ZrWAlC (space group P3m1), P3m1-ordered, unlike-pair fraction 33% by DFT (PBE) (remark: doubtful: it includes the strain energy of another functional's geometry) => formation energy -0.4 eV per atom
cubic NbN by vdW-DF-cx => mean atomic volume 11 A^3/atom [experimental value: volume = 10.47 Å³/atom (diffraction)]
double perovskite Ba2FeMoO6 (space group Fm-3m) by DFT-LDA => net magnetic moment μ 0.4 μB per atom [experimental value: saturation moment per atom = 0.37 μB (polycrystal, 8 K, SQUID magnetometry)]
HfSnZr2Te8, sheet by AM05 => calculated E_gap 0.0 eV